First-principles data

Compound & Symmetry & Case & Functional & Remark & Result & experiment \\
\hline
Rh$_{2}$VSn & I4/mmm & - & revPBE+D3 & - & V spin moment 1.06 μ_B & - \\
marcasite-type osmium diantimonide & - & on the r2SCAN structure & CAM-B3LYP & - & calculated E$_{gap}$ 3.20 eV & band gap 0.21 eV (powder, 298 K, diffuse reflectance) \\
orthorhombic YF3 & Pnma & - & BLYP & - & unit cell dimension a 6.207 Å; b-axis length 6.979 Å; lattice parameter c 4.956 Å & a = 6.353, b = 6.85, c = 4.393 Å (diffraction, on the paper's own axes) \\
rock-salt samarium monotelluride & - & 4f electrons in the valence & DFT-LDA & - & calculated E$_{gap}$ 0.00 eV & band gap 0.65 eV \\
Ca3Ga3TaSi2O14 & P321 & - & LAK & - & unit cell dimension a 8.161 Å; lattice parameter c 5.004 Å & a = 8.107, c = 4.982 Å (single crystal, single-crystal X-ray diffraction) \\
hcp Mg & P63/mmc & - & HSE06+D3 & - & bulk modulus B$_{0}$ 43 GPa & bulk modulus 34.1 GPa (298 K) \\
Bi4Ge3O12 & I-43d & - & revPBE+D3 & of the electrons alone, at long wavelengths & optical refractive index 2.16; birefringence magnitude 0.000 & refractive index 2.07 (eulytine, single crystal, 298 K) \\
TiMn2 & P63/mmc & - & vdW-DF-cx & - & V/N 12.2 Å3/atom & volume 13.38 Å³/atom (diffraction) \\
YNiGe$_{3}$ & Cmmm & - & revPBE+D3 & - & E$_{f}$ -0.67 eV per atom & - \\
EuPO$_{4}$ (europium phosphate) & P2$_{1}$/c & - & revPBE+D3 & - & bulk modulus B$_{0}$ 99 GPa & bulk modulus 127 GPa (polycrystal) \\
millerite (NiS) & R3m & - & PBE0 & - & E$_{f}$ -0.58 eV per atom & formation enthalpy -84.9 kJ/mol (millerite, 298.15 K) \\
chalcopyrite ZnSnP2 & I-42d & - & r2SCAN+D4 & - & modulus of elasticity in shear (isotropic) 44.1 GPa; E$_{iso}$ 111 GPa; Poisson's ratio of a randomly oriented polycrystal 0.256; second-order elastic constant C$_{11}$ 114 GPa; second-order elastic constant C$_{12}$ 56.0 GPa; second-order elastic constant C$_{13}$ 56.3 GPa & - \\